{"formula": "CsNaSeF6", "sg": "P312, No. 149", "case": "(0001)-plane biaxial strain: +2%, cell clamped out of plane", "xc": "r2SCAN+D3(BJ)-ATM", "average high-frequency dielectric constant": 2.041, "mean long-wavelength refractive index": 1.429, "birefringence (ne − no)": -0.008}
{"formula": "PbN3Cl", "sg": "P21/m", "case": "+1.6% uniaxial strain along [001]", "xc": "SG4", "average high-frequency dielectric constant": 5.266, "mean long-wavelength refractive index": 2.295}
{"formula": "ZnHgTi2O6", "sg": "R3, No. 146", "case": "under uniaxial strain of +2.4% in the [0001] direction, other dimensions fixed", "xc": "r2SCAN+D3(BJ)", "average high-frequency dielectric constant": 5.813, "mean long-wavelength refractive index": 2.411, "birefringence (ne − no)": -0.165}
{"formula": "CsRb2LiF4", "sg": "Imm2", "xc": "SG4", "average high-frequency dielectric constant": 2.205, "mean long-wavelength refractive index": 1.485}
{"formula": "NaGeH3", "sg": "P21/m, No. 11", "xc": "PBEsol", "remark": "doubtful: it relaxed to a cell whose proportions differ from the given one's by over 8%", "average high-frequency dielectric constant": 4.653, "mean long-wavelength refractive index": 2.157}
{"formula": "CaMgPO4F", "sg": "C2/c, No. 15", "xc": "PBEsol", "average high-frequency dielectric constant": 2.789, "mean long-wavelength refractive index": 1.670, "observed": "refractive index 1.594 (isokite, at 589 nm, monoclinic)"}
{"formula": "Ba2HgS2Br2", "sg": "C2/m, No. 12", "xc": "PBEsol", "average high-frequency dielectric constant": 3.880, "mean long-wavelength refractive index": 1.970}
{"formula": "Ba2SrHf2O7", "sg": "I4/mmm", "xc": "HLE16", "average high-frequency dielectric constant": 3.906, "mean long-wavelength refractive index": 1.976, "birefringence (ne − no)": 0.016}
{"formula": "Ga4Te5S", "sg": "Cm, No. 8", "xc": "PBEsol", "remark": "doubtful", "average high-frequency dielectric constant": 8.298, "mean long-wavelength refractive index": 2.881}
{"formula": "LuF3", "sg": "Pm-3m", "case": "started as R-3c", "xc": "LDA", "average high-frequency dielectric constant": 2.046, "mean long-wavelength refractive index": 1.431, "birefringence (ne − no)": 0.000, "observed": "LuF3 (Pnma): electronic permittivity 2.529 (along a, 295 K, polarized infrared reflectance), refractive index 1.525 (at 589 nm, only one index listed)"}
{"formula": "Bi2In2S3O3", "sg": "P1, No. 1", "xc": "r2SCAN+D3(BJ)", "average high-frequency dielectric constant": 7.294, "mean long-wavelength refractive index": 2.701}
{"formula": "Mg2CdHgZnSe5", "sg": "Cm", "xc": "PBEsol", "remark": "doubtful", "average high-frequency dielectric constant": 7.027, "mean long-wavelength refractive index": 2.651}